DFT results

HgO in P3221 by rev-vdW-DF2 → cell volume per atom 16.6 Å^3/atom [lab value: HgO (Imm2): volume = 16.13 Å³/atom (diffraction)]
C6H2Cl2O4 in P21/c, at 3 gigapascals by r²SCAN+D3(BJ) → cell volume per atom 10.7 Å^3/atom [lab value: C6H2Cl2O4 (P21/c) at ambient pressure: volume = 12.31 Å³/atom (100 K, diffraction)]
InGaMgO4 in R3m by optB88-vdW → cell volume per atom 12.1 Å^3/atom
Nb3Ag2 in P63/mmc by HISS → cell volume per atom 20.4 Å^3/atom